First-principles data

* AuCu3-type YIn3 (Pm-3m, no. 221): DFT-LDA volume per atom 23.0 Å3/atom [observed: volume = 24.33 Å³/atom (diffraction)]
* 2H-SiC (P63mc), -1.2% uniaxial strain along [0001]: DFT (PBEsol) volume per atom 10.3 Å3/atom [observed: unstrained SiC (P63mc): volume = 10.34 Å³/atom (diffraction)]
* LaAuGe (P63mc, no. 186): SevenNet-0 (machine-learned potential) volume per atom 24.4 Å3/atom [observed: volume = 23.45 Å³/atom (diffraction)]
* wurtzite zinc(II) sulfide (P63mc, no. 186), -1% equibiaxial strain in (0001): Stillinger-Weber (force field) volume per atom 19.6 Å3/atom [observed: unstrained ZnS (P63mc): volume = 19.81 Å³/atom (diffraction)]
* CsCl-type RhIn (Pm-3m, no. 221): DFT (PBEsol) volume per atom 16.2 Å3/atom [observed: volume = 16.32 Å³/atom (diffraction)]
* AlB2-type NbB2 (P6/mmm): LAK volume per atom 9.4 Å3/atom
* MgCu2-type SrAl2: DFT (PBE) volume per atom 23.8 Å3/atom
* GaAlAs2 (P3m1, no. 156), at p = 2 GPa: PET-OMat-S+D3(BJ) (machine-learned potential) volume per atom 22.2 Å3/atom
* rubidium azide (RbN3) (P4/mmm, no. 123), at p = 4 GPa: r2SCAN meta-GGA volume per atom 17.0 Å3/atom
* rock-salt boron phosphide: MS2 volume per atom 9.8 Å3/atom [observed: BP (F-43m): volume = 11.77 Å³/atom (diffraction)]
* Sc4S3N (Pm-3m): DFT-LDA volume per atom 15.2 Å3/atom
* SrGaSnH (P3m1): r2SCAN meta-GGA volume per atom 22.1 Å3/atom [observed: volume = 22.59 Å³/atom (diffraction)]